Calculated properties

Within PBE, Hf3MoC4 (space group Pm-3m) is found to have a formation energy of -0.68 eV per atom.
Within PBE+U, La2FeCoO6 (space group P2_1/c) is found to have a lattice constant a of 5.544 Å, a lattice constant b of 5.587 Å, a lattice constant c of 9.643 Å and a β of the conventional cell of 124.6 °.
Co2Cu3Al3 (space group P-6m2) was studied in SevenNet-l3i5 (machine-learned potential), where its formation energy equals -0.20 eV per atom.
Within r²SCAN, rock-salt CrN (space group Fm-3m) (remark: not the ground state) is found to have a density of states within about 0.2 eV of the Fermi level of 0.270 states/eV per atom, a mean Fermi velocity of 2.636 10⁵ m/s, a spin polarisation near the Fermi level of 70.62 % and a largest spin moment on one atom of 2.700 μB. When it is measured, the ordered moment is 2.4 μB (for Cr, in the orthorhombic phase below the Néel point, by neutron diffraction).
MnZnAl4Te8 (space group C2) (+1% biaxial strain in the (001) plane) was studied in PBEsol, where its lattice constant a equals 13.60 Å, its lattice constant b equals 5.949 Å, its lattice constant c equals 11.67 Å, its density equals 4.884 g/cm³, its mean distance to the nearest neighbour equals 2.645 Å and its shortest distance from Mn to its first shell of neighbours equals 2.678 Å.
Within PBEsol, ordered Cd0.75Zn0.25Te0.5Se0.5 (space group Amm2) is found to have a mean electron effective mass of 0.05 electron masses.
ordered Si0.5Ge0.25Sn0.25 (space group Pm) (+4.5% biaxial strain in the (010) plane) was studied in PET-MAD-S 1.6 (machine-learned potential) (remark: without LO-TO splitting), where its highest zone-center phonon frequency equals 416 cm⁻¹.
Within LAK, rhombohedral BiFeO3 (space group R3c) (at 2.5 GPa) is found to have a net magnetic moment of 0.00 μB per atom. Experimentally, BiFeO3 (perovskite) has a saturation moment per atom of 0.01 μB (in a saturating field, 5 K, weak ferromagnetism of canted antiferromagnet, epitaxial film, SQUID magnetometry).
Pb3GeS4 (space group P4/mmm) was studied in HSE06, where its calculated smallest direct gap equals 0.689 eV.
Within RPBE, KMgP (space group P4/nmm) is found to have a formation energy of -0.63 eV per atom.
vacancy-ordered double perovskite Rb2TiCl6 was studied in PET-OMAD-S (machine-learned potential), where its formation energy equals -1.87 eV per atom. Measurements on Rb2TiCl6 (Fm-3m) find a formation enthalpy of -1778 kJ/mol (powder, 298.15 K, National Bureau of Standards evaluation of solution calorimetry and decomposition pressures).
Ge2SbGaTe5 (space group P3m1) (-0.8% biaxial strain in the (0001) plane) was studied in rev-vdW-DF2, where its volume equals 28.2 Å³ per atom.
AgLaI4 (space group Pmc2_1) was studied in PET-MAD-S 1.6 (machine-learned potential), where its formation energy equals -1.38 eV per atom.
Within optB88-vdW, 1T-TaS2 is found to have a volume of 19.4 Å³ per atom. When TaS2 (Fmm2) is measured, the volume is 35.06 Å³/atom (diffraction).
SnSi2O6 (space group C2) was studied in PBE, where its volume equals 14.9 Å³ per atom.
KAgBr2 (space group P-3m1) (on the lattice of KAgCl2) was studied in PBEsol, where its hole mass (harmonic mean over directions) equals 0.825 m_e.
Ruddlesden-Popper Sr2ZrO4 was studied in HSE06@PBE, where its calculated smallest direct gap equals 5.314 eV.
Within LDA, ordered InP0.5Sb0.5 (space group R3m) is found to have a volume of 29.4 Å³ per atom.
Li2NbBiO6 (space group R-3) (+3% biaxial strain in the (0001) plane) was studied in SevenNet-0 (machine-learned potential), where its volume equals 12.2 Å³ per atom.
Within PBEsol, Rb3GaO3 (space group C2/m) (on the lattice of K3GaO3) is found to have a mean distance to the nearest neighbour of 2.188 Å and a mean distance from the Rb site to its first shell of neighbours of 2.808 Å.
PbLa3As3S (space group P-6m2) was studied in PBEsol (remark: without LO-TO splitting), where its highest zone-center phonon frequency equals 284 cm⁻¹.
Co (space group Fm-3m) (-1.5% uniaxial strain along [110]) was studied in PET-OMat-S (machine-learned potential), where its volume equals 10.8 Å³ per atom. Experiment gives unstrained Co (Fm-3m) a volume of 11.13 Å³/atom (diffraction).
Within PET-OMat-S (machine-learned potential), orthorhombic tridymite (SiO2) (space group C222_1) (remark: without LO-TO splitting) is found to have a highest zone-center phonon frequency of 1232 cm⁻¹. In the lab, SiO2 (rutile (stishovite), P42/mnm) shows a highest zone-centre phonon of 967 cm⁻¹ (Raman scattering).
NbTi3O8 (space group Pmm2) (+4.5% biaxial strain in the (100) plane) was studied in LAK, where its density of states within about 0.4 eV of the Fermi level equals 0.531 states/eV per atom.
Within PBE, ordered Sc0.8In0.2N (space group R-3m) (+2.4% biaxial strain in the (0001) plane) is found to have a strain normal to the (0001) plane of -1.098 %.
Ba4P2FCl (space group C2/m) was studied in PBEsol, where its calculated band gap equals 0.96 eV.
YSc3In3N7 (space group R3m) was studied in WC, where its calculated smallest direct gap equals 1.532 eV.
Within rev-vdW-DF2, MoC (space group P6_3/mmc) (on the lattice of MoN) is found to have a density of states within about 0.2 eV of the Fermi level of 0.357 states/eV per atom and a mean Fermi velocity of 4.032 10⁵ m/s.
RhCo4Ag (space group P-6) (+1.5% biaxial strain in the (10-10) plane) was studied in RPBE, where its volume equals 13.4 Å³ per atom.
AuAlV2O6 (space group Pmm2) (at 5 GPa) was studied in PBEsol, where its lattice constant a equals 3.531 Å, its lattice constant b equals 8.360 Å, its lattice constant c equals 3.709 Å, its density equals 6.399 g/cm³, its mean distance to the nearest neighbour equals 1.874 Å and its mean distance from the V site to its 5 nearest neighbours equals 1.869 Å.
In3Ga3NAs5 (space group Pm) (+0.8% uniaxial strain along [001]) was studied in PBEsol, where its energy relative to the unstrained cell equals 0.522 meV/atom and its uniaxial stress, positive in tension equals 0.917 GPa.
H2CuSiO4 (space group Pm) was studied in PBEsol, where its formation energy equals -1.58 eV per atom. Experiment gives H2CuSiO4 (dioptase, R-3) a formation enthalpy of -1.761 eV/atom.